DFT results

PET-OMat-S (machine-learned potential) gives monoclinic indium digermanate ([001] axis strained uniaxially by +1%) (remark: without LO-TO splitting) a highest-frequency Γ mode without LO–TO splitting of 949 cm⁻¹.
GGA-PBE gives LaLi<sub>2</sub> [P6/mmm, hexagonal] (remark: without LO-TO splitting) a highest-frequency Γ mode without LO–TO splitting of 276 cm⁻¹.
SevenNet-l3i5 (machine-learned potential) gives TiIrSi4 [Amm2] (remark: without LO-TO splitting) a highest-frequency Γ mode without LO–TO splitting of 400 cm⁻¹.
GGA-PBEsol predicts that NaZnAs [P4/nmm, tetragonal] (remark: without LO-TO splitting) has a highest-frequency Γ mode without LO–TO splitting of 231 cm⁻¹.
PBE+D3(BJ) gives 1T-PtSe2 [P-3m1] (+2% biaxial strain in the (0001) plane) (remark: without LO-TO splitting) a highest-frequency Γ mode without LO–TO splitting of 211 cm⁻¹.
MACE-MPA-0 (machine-learned potential) predicts that YOCl [P4/nmm] (on the lattice of CeOCl) (remark: without LO-TO splitting) has a highest-frequency Γ mode without LO–TO splitting of 455 cm⁻¹.
r²SCAN gives HfZrO4 [Cmmm] (remark: without LO-TO splitting) a highest-frequency Γ mode without LO–TO splitting of 796 cm⁻¹.
DFT-LDA gives C11b niobium disilicide (+1% biaxial strain parallel to (001)) (remark: without LO-TO splitting) a highest-frequency Γ mode without LO–TO splitting of 337 cm⁻¹.
GGA-PBEsol gives gallium(III) arsenide (biaxially strained by +2% in the (110) plane, cell otherwise fixed) (remark: without LO-TO splitting) a highest-frequency Γ mode without LO–TO splitting of 253 cm⁻¹. In experiments on unstrained GaAs (F-43m), the highest zone-centre phonon is 268.2 cm⁻¹ (far-infrared ellipsometry).
SevenNet-0+D3(BJ) (machine-learned potential) gives Ga2TeSe [R3m] (at 8 GPa) (remark: without LO-TO splitting) a highest-frequency Γ mode without LO–TO splitting of 337 cm⁻¹.
GGA-PBEsol predicts that an atomically thin sheet of zirconium(I) chloride (in-plane strain: +0.8%, biaxial) (remark: without LO-TO splitting) has a highest-frequency Γ mode without LO–TO splitting of 306 cm⁻¹.
GGA-PBE gives LaH<sub>2</sub>Cl [P6/mmm, hexagonal] (remark: without LO-TO splitting) a highest-frequency Γ mode without LO–TO splitting of 1097 cm⁻¹.